As measured, Cu2GeS3 (Cc) has a band gap of 1.59 eV (exciton photoluminescence).
Q: What does HSEsol give for monoclinic copper germanium sulfide?
A: The theoretical band gap is 1.39 eV.

Q: What does r2SCAN give for monoclinic Nb2Mo2O11 (No. 12)?
A: The energy of formation is -2.38 eV/atom.

Task: estimate the PBE result for cubic Cs3KCl4 (No. 221).
Answer: net moment 0.00 μB/atom

Q: What does r2SCAN+U give for orthorhombic CdMn2Cl6 (No. 58)?
A: The largest altermagnetic splitting is 0.32 eV, the mean altermagnetic splitting is 0.051 eV and the lead of the best altermagnetic order over the best other is 1.3 meV per magnetic atom.

Task: estimate the PBE result for LuPt4Si2 (P42/mnm).
Answer: energy of formation -0.91 eV/atom

Q: What does r2SCAN give for hexagonal NiPdO2 (No. 194) (remark: the magnetic order is undecided)?
A: The largest atomic moment is 1.00 μB, the magnetisation is 0.00 T, the size of the spin polarisation at Fermi level is 0.0 % and the lead of parallel spins over the best other order is -2 meV per magnetic atom.

Task: estimate the r2SCAN+rVV10 result for tetragonal NaSr2GdTe4 (No. 119).
Answer: theoretical least direct gap 1.23 eV

Task: estimate the HSE06 result for tetragonal palladium(II) oxychloride (No. 141).
Answer: theoretical band gap 2.52 eV

Q: What does r2SCAN give for cubic Cs2KLaCl6 (No. 225)?
A: The theoretical band gap is 5.47 eV.

Task: estimate the PBE result for cubic Cs3GaICl5 (No. 216).
Answer: theoretical least direct gap 3.29 eV

Q: What does r2SCAN give for monoclinic La2RhAuSn2 (No. 11)?
A: The bulk modulus is 83 GPa.

Task: estimate the PBE result for monoclinic CaSnSiO5 (No. 15).
Answer: theoretical band gap 3.25 eV

Q: What does HSE06 give for orthorhombic NaGeON (No. 29)?
A: The theoretical band gap is 4.61 eV.

Task: estimate the PBE result for HfAu (P4/nmm).
Answer: volume 19.7 Å³/atom

Q: What does r2SCAN give for orthorhombic La2ZrS5 (No. 55)?
A: The mass that the first step gives off as S is 6.1 %.

Task: estimate the r2SCAN result for a (1 1 0)-oriented surface of cubic ScNi (No. 221) (NM calculation).
Answer: surface energy 1.45 J/m2

Q: What does r2SCAN give for rhombohedral V3Re3RuSi (No. 160)?
A: The shear modulus is 152 GPa and the Young's modulus is 390 GPa.

Q: What does PBE give for hexagonal CrBeB (No. 189)?
A: The shear modulus is 169 GPa and the Young's modulus is 413 GPa.

Q: What does r2SCAN give for hexagonal Ti2Co3Al (No. 194)?
A: The largest atomic moment is 1.06 μB, the magnetisation is 0.24 T, the size of the spin polarisation at Fermi level is 40 % and the lead of parallel spins over the best other order is 9 meV per magnetic atom.

Task: estimate the PBE result for cubic CaPd2Sb (No. 225).
Answer: shear modulus 14 GPa and Young's modulus 40 GPa

Q: What does r2SCAN give for double perovskite LiSr2ReO6 (No. 87)?
A: The density is 6.33 g/cm³, the energy above competing phases is -25 meV/atom and the cohesive energy is 5.55 eV/atom.

Task: estimate the r2SCAN+rVV10 result for Li9Pd2O4F5 (Immm).
Answer: volume 9.1 Å³/atom

In experiments on BeO (P63mc), the band gap is 10.6 eV.
Q: What does r2SCAN+rVV10 give for wurtzite beryllia?
A: The theoretical least direct gap is 8.54 eV.

Q: What does r2SCAN give for rhombohedral Th2Zn17 (No. 166)?
A: The density is 8.63 g/cm³, the energy above competing phases is -21 meV/atom, the cohesive energy is 2.20 eV/atom and the states at Fermi level is 0.21 per eV per atom.

Q: What does PBE give for mu-Ta7Ni6?
A: The density is 14.19 g/cm³, the energy above competing phases is 7 meV/atom, the cohesive energy is 6.85 eV/atom and the states at Fermi level is 1.04 per eV per atom.

Task: estimate the a test of r2SCAN+U's magnetic order (no splitting calculated) result for Sr2CoO2Cl2 (I4/mmm).
Answer: mean altermagnetic splitting in HSE06 0.000 eV

Task: estimate the r2SCAN result for L21 Fe2TiGa.
Answer: largest atomic moment 2.56 μB, magnetisation 0.81 T and size of the spin polarisation at Fermi level 67 %

Q: What does r2SCAN+U+rVV10 give for monoclinic potassium tetrafluoromanganate(III) (No. 12)?
A: The density is 3.21 g/cm³.

Q: What does r2SCAN give for tetragonal YNiGa3Ge (No. 107)?
A: The bulk modulus is 93 GPa.

Q: What does PBE give for tetragonal BaPtSi3 (No. 107)?
A: The density is 6.96 g/cm³, the cohesive energy is 4.84 eV/atom and the states at Fermi level is 0.34 per eV per atom.

Task: estimate the r2SCAN+rVV10 result for trigonal Ga2ZrS4 (No. 156).
Answer: density 3.81 g/cm³, energy above competing phases 7 meV/atom and cohesive energy 4.68 eV/atom

Experiment gives BaBrF (P4/nmm) a band gap of 8.3 eV (excitation spectrum threshold).
Task: estimate the PBE0 result for matlockite-type BaBrF (P4/nmm).
Answer: theoretical band gap 6.80 eV